Calculated properties

Formula	Space group	Case	experimental value	Theory	Remark	Result
beta-Ge3N4	P63/m	+0.8% uniaxial strain along [0001]	unstrained Ge3N4 (Fd-3m): highest zone-centre phonon 854 cm⁻¹ (polycrystal, Raman)	DFT (PBE)	without LO-TO splitting	highest Γ-point phonon frequency 861 cm-1
ScInAlN3	P3m1	-	-	DFT (PBE)	doubtful	harmonic average of the effective mass of holes over crystal directions 0.709 m₀
Fe2CoPd	P4/mmm	-	-	DFT (PBE)	-	electronic density of states near the Fermi level (within about 0.2 eV) 0.714 states/eV per atom; average band velocity magnitude at E_F 3.439 10⁵ m/s; spin polarization around the Fermi energy -59.44 %; maximum site-projected spin moment 2.792 Bohr magnetons
Sc2Ge2Se5	P-3m1	-	-	DFT-LDA	-	formation energy per atom -1.03 eV atom⁻¹
PtAs	P63/mmc	-	-	vdW-DF2	-	formation energy per atom -0.07 eV atom⁻¹
ordered In0.5Ga0.5N	P3m1	+2.4% shear, axes [0001] and [1-100]	-	GFN1-xTB (tight binding)	-	minimum optical phonon frequency ω_min at the Γ point (imaginary modes negative) 78.47 cm-1
NiHfO3	R3c	-	-	HSE06 hybrid DFT	-	theoretical E_g (direct) 5.222 eV; maximum site-projected spin moment 1.689 Bohr magnetons
Y2CdSe4	P3m1	at 0.5 gigapascals	-	DFT (PBEsol)	without LO-TO splitting	highest Γ-point phonon frequency 317 cm-1